First-principles data

Task: estimate the DFT (LDA) result for the TlAgSe(010) surface [Pnma] (film 9.2 angstroms in thickness) (remark: doubtful: it includes the strain energy of another functional's geometry).
Answer: surface formation energy 0.4 J/m^2

Q: What does HSE06@PBE give for a neutral Se vacancy (6-fold site) in a sheet of Sb2Se2Te (under -1.5% of biaxial strain in its plane, 35-atom cell) (remark: doubtful)?
A: The E_vac − E_CBM is 4.5 eV.

Task: estimate the DFT-r2SCAN result for the eta-Sn4Au(001) surface [Ccce] (film 9.8 angstroms in thickness).
Answer: near-Fermi-level density of states (DOS, window half-width ≈ 0.2 eV) 0.396 states/eV per atom

Task: estimate the DFT (LDA) result for a sheet of MnP2SnSe5S.
Answer: magnetic moment 0.5 μB/atom

Task: estimate the DFT-r2SCAN result for a film, in (110) orientation, of SiS2 (silicon disulfide) (t ≈ 14 Å, outermost S atoms replaced with Te).
Answer: ionization potential 6.1 eV

Task: estimate the DFT-HSE06 result for W2S3Se [Pmn21].
Answer: calculated minimum vertical band gap 1.877 eV

In experiments on CdO (Fm-3m), the smallest direct gap is 2.28 eV (100 K, thermoreflectance).
Task: estimate the HSE06+D3(BJ) result for zinc-blende cadmium oxide.
Answer: calculated minimum vertical band gap 0.994 eV

Task: estimate the DFT-PBEsol result for merenskyite (palladium ditelluride).
Answer: near-Fermi-level density of states (DOS, window half-width ≈ 0.4 eV) 0.436 states/eV per atom

Task: estimate the DFT (LDA) result for Zn2CdTeSe2 [P3m1].
Answer: calculated bandgap energy 0.2 eV

Experimentally, NaBiS2 (alloy, Fm-3m) has a band gap of 1.4 eV (nanostructure, optical absorption).
Task: estimate the HSE06@PBE result for the (11-20) face of NaBiS2 (sodium bismuth sulfide) [R-3m] (film 4.0 angstroms in thickness).
Answer: calculated minimum vertical band gap 3.316 eV

Q: What does DFT-PBE give for the HFeSe2(010) surface [Pnnm] (film 5.9 angstroms in thickness) (remark: doubtful)?
A: The magnetic moment is 0.6 μB/atom.

Q: What does DFT-r2SCAN give for the ordered NbAs0.5P0.5(010) surface [Imm2] (film 5.1 angstroms in thickness)?
A: The surface formation energy is 2.7 J/m^2.